With PET-MAD-S 1.6 (machine-learned potential), we obtain for InAl2BAs4 [R3m] an elastic constant C44 of 34.23 GPa.
With GGA-PBE, we obtain for germania (GeO2) [P41212] (6 GPa) a computed band gap of 2.77 eV. When GeO2 (rutile, P42/mnm) at ambient pressure is measured, the band gap is 4.68 eV (10 K, optical absorption).
With WC, we obtain for MnCoPt3Ni3 [P-4m2] a net magnetic moment of 0.04 μB/atom.
With PBE+U, we obtain for InFe2GaO5 [C2/c] a net magnetic moment of 0.89 μB/atom.
With GGA-PBEsol, we obtain for ordered Sn0.5Ge0.5O2 [Pnc2] a lattice constant a of 5.022 Å, a lattice constant b of 4.559 Å, a lattice constant c of 5.540 Å, a density of 6.686 g/cm³ and a mean distance to the nearest neighbour of 1.906 Å.
With PBE+rVV10L, we obtain for ScYGa2N4 [R3m] a hole mass (harmonic mean over directions) of 0.480 m_e.
Calculations on SrGeCO [P3m1] with LAK yield a mean electron effective mass of 0.18 m_e.
With GGA-PBE, we obtain for monoclinic silver orthovanadate a lattice constant a of 10.47 Å, a lattice constant b of 5.117 Å, a lattice constant c of 10.20 Å, a density of 5.949 g/cm³, a mean distance to the nearest neighbour of 1.910 Å and a β of the conventional cell of 116.3 °. Experiment gives it a = 10.176, b = 4.978, c = 10.214 Å (single crystal, 100 K, single-crystal X-ray diffraction, on the paper's own axes).
Calculations on Ba3MnSi3 [Cmce] with GGA-PBE yield a lattice constant a of 19.04 Å, a lattice constant b of 7.114 Å and a lattice constant c of 13.07 Å.
Calculations on ReMoSTe3 [P3m1] with DFT-LDA (remark: doubtful: it includes the strain energy of another functional's geometry) yield a formation energy of -0.14 eV/atom.
Calculations on LuGa2AlO6 [R3] (R3 ordered phase, 23% dissimilar pairs) with GGA-PBE yield a volume of 10.6 Å³/atom.
Calculations on ordered ScTa0.5Nb0.5O4 [P2] with MACE-MPA-0+D3(BJ) (machine-learned potential) yield a volume of 11.8 Å³/atom.
Calculations on trizinc diantimonide (Zn3Sb2) [Pn-3m] with PBE+D3 (remark: doubtful) yield a density of states within about 0.2 eV of the Fermi level of 0.260 states/eV per atom.
With GGA-PBEsol, we obtain for aluminum nitride (AlN) (uniaxial [11-20] strain of -1.5%) a volume of 10.5 Å³/atom. When unstrained AlN (P63mc) is measured, the volume is 10.43 Å³/atom (diffraction).
With GGA-PBEsol, we obtain for vanadium disulfide (VS2) [Pa-3] (-1% equibiaxial strain in (001)) a net magnetic moment of 0.47 μB/atom.
With DFT-LDA, we obtain for PbCd5S3Se3 [Cm] (remark: doubtful: it includes the strain energy of another functional's geometry) a formation energy of -0.52 eV/atom.
With GFN1-xTB (tight binding), we obtain for ordered W0.5Mo0.5Se2 [P-6m2] (+1% equibiaxial strain in (0001)) (remark: doubtful: it relaxed to a cell whose proportions differ from the given one's by over 8%) a lowest optical phonon at the zone centre (negative if imaginary) of 19.08 cm⁻¹.
With SevenNet-0 (machine-learned potential), we obtain for MnFe2Co2Ni7 [Amm2] a lowest optical phonon at the zone centre (negative if imaginary) of 76.96 cm⁻¹.
Calculations on YTaReZn [F-43m] (on the lattice of ScTaReZn) with GGA-PBE yield a computed band gap of 0.00 eV.
With GGA-PBE, we obtain for ordered CdSe0.25Te0.75 [P3m1] (-1% equibiaxial strain in (0001)) an energy relative to the unstrained cell of 1.714 meV/atom and a mean in-plane stress, positive in tension of -0.680 GPa.
With r²SCAN, we obtain for Ca2NbSnO6 [I4/m] a density of states within about 0.2 eV of the Fermi level of 0.614 states/eV per atom.
Calculations on PdNi6Cu2Sn3 [P-3m1] (4.5 GPa) with WC yield a density of states within about 0.4 eV of the Fermi level of 0.544 states/eV per atom.
Calculations on Pt3Ni3Ge2Si [Pm] (-4.5% equibiaxial strain in (001)) with GGA-PBE yield a density of states within about 0.2 eV of the Fermi level of 0.257 states/eV per atom.
Calculations on cobalt monosilicide (CoSi) [Fm-3m] with GGA-PBEsol yield a volume of 12.3 Å³/atom.